DFT results

Task: estimate the PBE+D3(BJ) result for ordered In₀.₅Ga₀.₅S (space group R3m) (remark: without LO-TO splitting).
Answer: maximum zone-center phonon frequency (no LO-TO splitting) 323 1/cm

Task: estimate the r2SCAN meta-GGA result for Y6TaNbO14 (space group C2/m) (+1.5% biaxial strain in the (010) plane, other dimensions held) (remark: doubtful).
Answer: effective mass of electrons 2.54 m₀

Q: What does GW (G0W0@PBE) give for InGaAlN₃ (space group P3m1) (-2.25% biaxial strain in the (0001) plane)?
A: The computed minimum direct energy gap is 1.483 eV.

Q: What does DFT (PBE) give for K3Cl2Br (space group P-3m1)?
A: The hole effective mass m_h* harmonically averaged over directions is 1.409 m₀.

Q: What does SevenNet-l3i5 (machine-learned potential) give for Y2Zn3Sb4 (space group P-43m) (at 1 GPa)?
A: The volume is 32.3 Å3/atom.

Task: estimate the optB88-vdW result for ThOs₂Si₂ (space group I4/mmm) (+1.5% uniaxial strain along [001]).
Answer: DOS near E_F (about ±0.2 eV) 0.542 states/eV per atom

Task: estimate the MACE-MPA-0 (machine-learned potential) result for fluorite-type Al₂Cu.
Answer: aggregate compressional wave velocity V_P 6.475 km/s, aggregate shear-wave velocity V_S 3.598 km/s and Θ_D (elastic) 472.0 K
In the lab, Al2Cu (I4/mcm) shows a Debye temperature of 402 K (single crystal, from elastic constants, pulse-echo-overlap elastic constants at 4.2 K).

Q: What does DFT (PBEsol) give for Mo₆InS₈ Chevrel phase (-2.25% biaxial strain in the (0001) plane)?
A: The total energy per atom referenced to zero strain is 4.281 meV atom⁻¹ and the avg. in-plane stress (+ = tension) is -1.725 GPa.

Q: What does PBE+D3 give for GaSb-I?
A: The volume is 29.4 Å3/atom.

Q: What does PET-OMat-S (machine-learned potential) give for Ru3RhN (space group Pm-3m)?
A: The heat of formation is 0.25 eV atom⁻¹.

Task: estimate the r2SCAN meta-GGA result for ordered MgS₀.₆Se₀.₄ (space group I4̄m2).
Answer: heat of formation -1.57 eV atom⁻¹

Q: What does MACE-MPA-0 (machine-learned potential) give for Ti₂CO₆ (space group C222) (remark: without LO-TO splitting)?
A: The maximum zone-center phonon frequency (no LO-TO splitting) is 991 1/cm.

Q: What does PET-MAD-S 1.6 (machine-learned potential) give for SrPbCl4 (space group R-3m)?
A: The volume is 28.6 Å3/atom.

Q: What does DFT (PBE) give for CsKTeCl6 (space group F-43m) (-2% uniaxial strain along [110]) (remark: doubtful)?
A: The hole effective mass m_h* harmonically averaged over directions is 2.232 m₀.

Q: What does RPBE give for Zn₂SnO₄ (space group Pbam)?
A: The heat of formation is -1.37 eV atom⁻¹.

Task: estimate the DFT (PBE) result for FeAgSi₂ (space group Pmn2₁) (at 6 GPa).
Answer: DOS near E_F (about ±0.2 eV) 0.201 states/eV per atom, electron spin polarization in an energy window around E_F 79.53 % and largest atomic spin magnetic moment 1.057 Bohr magnetons